CaAu₂Sn₂ (I4/mmm) by PBEsol+D3(BJ) (remark: without LO-TO splitting) → highest zone-center phonon 213 cm⁻¹
laitakarite (Bi4Se3) (R-3m), +3% biaxial strain in the (0001) plane, other dimensions held by r²SCAN+D3(BJ) (remark: without LO-TO splitting) → highest zone-center phonon 156 cm⁻¹
CoGa (P2₁3) by PET-OMat-S (machine-learned potential) (remark: without LO-TO splitting) → highest zone-center phonon 283 cm⁻¹
α-quartz germanium oxide, +3% biaxial strain in the (0001) plane, other dimensions held by r²SCAN+D3(BJ) (remark: without LO-TO splitting) → highest zone-center phonon 948 cm⁻¹; vs experiment: unstrained GeO2 (P3121): highest zone-centre phonon = 960 cm⁻¹ (Raman)